Computed values

According to the Bethe-Salpeter equation (on r²SCAN's bands), SrB2H6 in R3m has a total oscillator strength of the lowest bright exciton of 0.40 per nm³, an exciton singlet–triplet splitting of 191.5 meV, a first bright exciton's oscillator strength in its most strongly absorbed polarisation of 0.6 per nm³, a Bethe-Salpeter binding energy Eb of the first singlet exciton of 1.371 eV, an energy of the first bright exciton relative to the lowest singlet exciton of 0.000 meV and a splitting between the lowest singlet and the first non-dark singlet of 0.000 meV.

At the hybrid DFT (HSE06) level, Ge3 Ni1 P4 in P-43m shows a calculated band-gap energy of 0.3 eV.

At the DFT (r2SCAN) level, O5 Sb2 Si1 in P21/c shows an average volume per atom of 16 Å³/atom.

According to DFT (r2SCAN), Lu2FeN3 in Immm has a formation energy from the elements of -1.4 eV atom⁻¹.

According to hybrid DFT (HSE06), O4 Pm1 Ta1 in P2/c (remark: 4f levels left out) has a calculated band-gap energy of 5.6 eV.

According to DFT (r2SCAN), B2 Hf1 O6 Zn1 in R-3 has a density ρ of 6.11 g cm⁻³, a decomposition energy ΔEd (compound minus competing phases) of 37 meV atom⁻¹ and a cohesive energy of 6.48 eV atom⁻¹.

At the r²SCAN+rVV10 level, Bi6 Br1 Ni1 in Cm (no spin) shows an average volume per atom of 31 Å³/atom.

According to r²SCAN+rVV10, Na1 O1 Rb1 in P4/nmm has a density ρ of 3.96 g cm⁻³, a decomposition energy ΔEd (compound minus competing phases) of -17 meV atom⁻¹ and a cohesive energy of 2.88 eV atom⁻¹.

According to r²SCAN+rVV10, vacancy-ordered double perovskite cesium hexachloroplatinate has a net magnetization of 0.0 μB/atom.

According to PBEsol, at 300 K with vibrations, Pd3TlH in Pm-3m has a mean atomic volume at T = 300 K from the PBEsol functional with lattice vibrations of 13.62 Å³/atom.

According to r²SCAN+rVV10, Ac2 La3 in R-3m has a density ρ of 7.33 g cm⁻³ and a cohesive energy of 4.05 eV atom⁻¹.

At the Boltzmann equation in r²SCAN level, calcite-type scandium borate shows a lattice thermal conductivity (κxx + κyy + κzz)/3 at 300 K in r2SCAN of 17.9 W m⁻¹ K⁻¹. In experiments on it, the thermal conductivity is 23 W/(m K) (along c, 300 K, absolute steady-state longitudinal heat flow).

At the the Bethe-Salpeter equation (on r²SCAN's bands, from G0W0's gap) level, Al2 Ga1 Li3 O6 in P43212 shows a calculated first bright exciton energy (based on the G0W0 gap) of 6.77 eV.

According to hybrid DFT (HSE06), rutile tantalum dioxide has a calculated band-gap energy of 0.0 eV. Measurements on TaO2 (P42/mnm) find a band gap of 0.3 eV (film, spectroscopic ellipsometry).

According to r²SCAN+rVV10, MgIn2Se4 in P21/m has an average volume per atom of 27 Å³/atom.

According to DFT (LDA), N4 W1 Zn3 in I-42m has a density ρ of 7.78 g cm⁻³.

According to r²SCAN+rVV10, LiIO2F2 in P21 (remark: with a line 93% as strong at 336 cm⁻¹) has a wavenumber of the most intense Raman band in the 120–400 cm⁻¹ region of 123 1/cm.

At the DFT (r2SCAN) level, Li3Ga in P63/mmc shows a formation energy from the elements of -0.2 eV atom⁻¹.

At the r²SCAN+rVV10 level, K1 Se1 Te1 in C2/c shows a density ρ of 3.74 g cm⁻³ and a cohesive energy of 2.71 eV atom⁻¹.

According to at 0 K, r²SCAN+rVV10, As1 Mg1 Na1 in P63mc has a largest linear electro-optic coefficient at constant strain of 4.51 pm/V, a constant-strain EO figure of merit n³r in the most favorable direction of 105.0 pm/V and a maximum clamped n³r/ε (ε along the applied field) of 5.67 pm/V.

According to r²SCAN+rVV10, Li1 Pa3 S8 in Amm2 (remark: without LO-TO splitting) has a maximum zone-center phonon frequency (no LO-TO splitting) of 397 1/cm.

At the r²SCAN+rVV10 level, TeI in C2/m shows a density ρ of 5.25 g cm⁻³, a decomposition energy ΔEd (compound minus competing phases) of 38 meV atom⁻¹ and a cohesive energy of 2.03 eV atom⁻¹. Experimentally, it has a density of 5.56 g/cm³ (β, single crystal, X-ray density, X-ray diffraction).

According to hybrid DFT (HSE06), scheelite thorium germanate has a calculated direct band gap of 6.12 eV.

At the r²SCAN+rVV10 level, germanium dibromide in P-3 shows a decomposition energy ΔEd (compound minus competing phases) of 8 meV atom⁻¹.

At the isotropic Eliashberg theory in PBEsol level, Ir2 Sc1 Y1 in P4/mmm shows a superconducting critical temperature Tc from the isotropic Eliashberg equations of 0.0 K.

At the hybrid DFT (HSE06) level, Bi1 Li3 Te3 in R-3 shows a calculated direct band gap of 2.45 eV.

At the phonons alone in PBEsol, at 300 K level, rock-salt zirconium nitride in Fm-3m shows an electron mean free path at 300 K of 6.2 nm.

At the r²SCAN+rVV10 level, lead orthovanadate in C2/c shows an average volume per atom of 15 Å³/atom. Experimentally, Pb3V2O8 (R-3m) has a volume of 16.27 Å³/atom (diffraction).

According to DFT (r2SCAN), scandium monohydride in P42/mmc has an average volume per atom of 13 Å³/atom.

At the DFT-PBEsol level, Se1 Ta2 in P4/nmm shows a resistivity ρ at 300 K of 93 μΩ·cm.

According to rev-vdW-DF2, Br2 Hg1 O2 Pb2 in C2/m has a net magnetization of 0.0 μB/atom.

At the hybrid DFT (HSE06) level, potassium tetracyanopalladate(II) in I41/amd (remark: without LO-TO splitting) shows a maximum zone-center phonon frequency (no LO-TO splitting) of 2265 1/cm.